DFT results

chalcopyrite cadmium germanium diarsenide (space group #122), +3% [110] uniaxial strain / SCAN / volume 25.5 Å^3/atom
Ni3In2Se2 (space group R-3m), at 16 GPa / LDA / volume 14.3 Å^3/atom
zircon-type hafnium(IV) silicate, (110)-plane biaxial strain: +1% / r2SCAN (remark: without LO-TO splitting) / top zone-centre optical mode 1011 1/cm [measured: unstrained HfSiO4 (I41/amd): highest zone-centre phonon = 1018 cm⁻¹ (Raman spectroscopy)]
Sb2S2Se (space group #166) / rVV10 / isotropic shear modulus μ (Hill approximation) 22.74 GPa / Young's modulus (Voigt–Reuss–Hill average) 57.09 GPa / elastic stiffness coefficient c11 88.77 GPa / elastic stiffness coefficient c12 29.48 GPa / elastic stiffness coefficient c13 23.00 GPa